DFT results

* monoclinic SnGeSSe3 (space group P2_1/m): rev-vdW-DF2 average volume per atom 24 Å³ per atom
* trigonal thallium lithium titanium chloride (Tl2LiTiCl6) (space group P-3m1): DFT-PBEsol average volume per atom 24 Å³ per atom
* wurtzite CdTe (space group P63mc), -0.8% biaxial strain in the (10-10) plane: DFT (r2SCAN) average volume per atom 35 Å³ per atom [measured: unstrained CdTe (F-43m): volume = 34.01 Å³/atom (diffraction)]
* rhombohedral Bi2SbGaS6 (space group R3m), at 3 GPa: r²SCAN+D3(BJ) average volume per atom 22 Å³ per atom